{"formula": "TaTiW2", "sg": "Fm-3m", "xc": "r2SCAN", "mean atomic volume [Å3/atom]": 16.4}
{"formula": "LiTaSe2", "sg": "P-6m2", "xc": "LDA", "formation enthalpy [eV atom⁻¹]": -1.00}
{"formula": "Pb4Hg2S3Se3", "sg": "C2/m", "xc": "r²SCAN-L", "remark": "doubtful: it includes the strain energy of another functional's geometry", "formation enthalpy [eV atom⁻¹]": -0.46}
{"formula": "ordered Sc0.75Al0.25N", "sg": "C2/m", "case": "+0.75% (001) biaxial strain", "xc": "LAK", "calculated band gap [eV]": 0.91}
{"formula": "Pt2CuLi", "sg": "Fm-3m", "xc": "r2SCAN", "formation enthalpy [eV atom⁻¹]": -0.32}
{"formula": "AsVO4", "sg": "I41/amd", "xc": "rSCAN", "calculated band gap [eV]": 1.63}
{"formula": "HgAsOSe", "sg": "C2", "xc": "TM", "calculated smallest valence-to-conduction band gap at the same k-point [eV]": 1.507}
{"formula": "YSc3O8", "sg": "Cm", "xc": "SOGGA11-X", "calculated band gap [eV]": 7.64}
{"formula": "L12 MnNi3", "case": "+0.8% (001) biaxial strain", "xc": "r2SCAN", "ρ_calc [g/cc]": 8.529, "⟨dNN⟩ [Å]": 2.508, "minimum first-shell distance around Ni [Å]": 2.508, "longest center-to-vertex distance in the Ni coordination polyhedron [Å]": 2.529, "strain perpendicular to the (001) plane [%]": -0.887}
{"formula": "YInSe2", "sg": "R3m", "xc": "PET-OMAD-S (machine-learned potential)", "lowest q = 0 optical phonon frequency ν_opt (minus sign if imaginary) [cm^-1]": 48.23}
{"formula": "rock salt ScN", "case": "-3% (110) biaxial strain", "xc": "OFR2", "average DOS within approximately ±0.2 eV of the Fermi level [states/eV per atom]": 0.022, "total energy per atom referenced to zero strain [meV atom⁻¹]": 34.09, "average of the two in-plane principal stresses (tension taken as positive) [GPa]": -16.45}
{"formula": "Ti2AgZn", "sg": "I4/mmm", "xc": "LDA", "remark": "doubtful: it includes the strain energy of another functional's geometry", "formation enthalpy [eV atom⁻¹]": -0.08}
{"formula": "ordered MgS0.5Se0.5", "sg": "R-3m", "xc": "r2SCAN", "lowest q = 0 optical phonon frequency ν_opt (minus sign if imaginary) [cm^-1]": 137.8, "average lattice thermal conductivity at 300 K [W/(m K)]": 5.519, "c-axis lattice thermal conductivity at 300 K [W/(m K)]": 5.501, "lattice thermal conductivity (κxx + κyy + κzz)/3 at 300 K with one isotope per element [W/(m K)]": 5.681}
{"formula": "HfMo3", "sg": "P4/mmm", "xc": "PET-OMAD-S (machine-learned potential)", "lowest q = 0 optical phonon frequency ν_opt (minus sign if imaginary) [cm^-1]": 146.7}
{"formula": "ZrMoN", "sg": "P4/nmm", "case": "uniaxial strain ∥ [110]: +0.5%", "xc": "PBEsol", "average DOS within approximately ±0.2 eV of the Fermi level [states/eV per atom]": 0.426, "free-carrier plasma energy averaged over all directions [eV]": 5.184, "bulk resistivity × MFP, directional mean [10⁻¹⁶ Ω m²]": 11.48, "total energy per atom referenced to zero strain [meV atom⁻¹]": 0.479, "uniaxial stress (tension positive) [GPa]": 2.271}
{"formula": "Nb2Au3", "sg": "Immm", "xc": "HSE06", "formation enthalpy [eV atom⁻¹]": -0.10}
{"formula": "GeHfO4", "sg": "Cmmm", "xc": "PBEsol", "remark": "without LO-TO splitting", "top zone-centre optical mode [cm^-1]": 797}
{"formula": "LaGa4", "sg": "I4/mmm", "xc": "r²SCAN+D3(BJ)", "average DOS within approximately ±0.2 eV of the Fermi level [states/eV per atom]": 0.319}
{"formula": "Ba2FeO2F2", "sg": "I4/mmm", "xc": "PBEsol", "mean atomic volume [Å3/atom]": 16.3}
{"formula": "In4TeSe2S", "sg": "Pm", "xc": "HSE06+D3(BJ)", "calculated smallest valence-to-conduction band gap at the same k-point [eV]": 1.135, "harmonic mean of the directional hole effective masses [m₀]": 0.248, "Voigt–Reuss–Hill shear modulus [GPa]": 16.92, "E_VRH [GPa]": 42.98, "Poisson's ratio (Hill)": 0.270}
{"formula": "Cu2HgSnS2Se2", "sg": "C2", "xc": "PBEsol", "compression modulus [GPa]": 68}
{"formula": "Na2TlInF6", "sg": "R3", "case": "+4.5% [0001]/[11-20] shear strain", "xc": "r2SCAN", "total energy per atom referenced to zero strain [meV atom⁻¹]": 1.300, "shear stress τ [GPa]": 0.573}
{"formula": "PdNi2AgSn2", "sg": "Cmmm", "case": "+2.4% biaxial strain in the (100) plane", "xc": "HSE12s", "average DOS within approximately ±0.2 eV of the Fermi level [states/eV per atom]": 0.408, "total energy per atom referenced to zero strain [meV atom⁻¹]": 5.078, "average of the two in-plane principal stresses (tension taken as positive) [GPa]": 1.343}
{"formula": "Sc3Ir2Ag", "sg": "Cmmm", "xc": "r2SCAN", "formation enthalpy [eV atom⁻¹]": -0.85}
{"formula": "ordered K2Se0.5S2.5", "sg": "Cm", "xc": "DD-RSH-CAM", "calculated smallest valence-to-conduction band gap at the same k-point [eV]": 3.171}
{"formula": "TaAgCu4", "sg": "F-43m", "xc": "SevenNet-l3i5 (machine-learned potential)", "formation enthalpy [eV atom⁻¹]": 0.07}
{"formula": "K2Na2MgZn3P4", "sg": "Fmm2", "xc": "AM05", "mean atomic volume [Å3/atom]": 21.5}
{"formula": "Ba3CoN2O", "sg": "P4/mmm", "xc": "HSE06", "lowest q = 0 optical phonon frequency ν_opt (minus sign if imaginary) [cm^-1]": 23.46}
{"formula": "ScTiMn4", "sg": "F-43m", "xc": "PBEsol", "length of lattice vector a [Å]": 6.747, "ρ_calc [g/cc]": 6.761, "⟨dNN⟩ [Å]": 2.518, "minimum first-shell distance around Ti [Å]": 2.796, "longest center-to-vertex distance in the Ti coordination polyhedron [Å]": 2.921}
{"formula": "2H-SiC", "sg": "P63mc", "case": "+3% shear strain between [1-100] and [11-20]", "xc": "r2SCAN", "remark": "without LO-TO splitting", "top zone-centre optical mode [cm^-1]": 847, "expt.": "unstrained SiC (3C (zinc blende), F-43m): highest zone-centre phonon = 797.5 cm⁻¹ (292 K, FTIR reflectance)"}
{"formula": "SrMgAlNbO6", "sg": "F-43m", "xc": "HLE17", "me* [m₀]": 0.47}
{"formula": "Ba4BiTe2Br", "sg": "I4/mmm", "case": "cell parameters taken from Sr4BiTe2Br", "xc": "PBEsol+D3", "remark": "doubtful: the gap is so narrow that the bands may be crossed or inverted", "calculated smallest valence-to-conduction band gap at the same k-point [eV]": 0.037}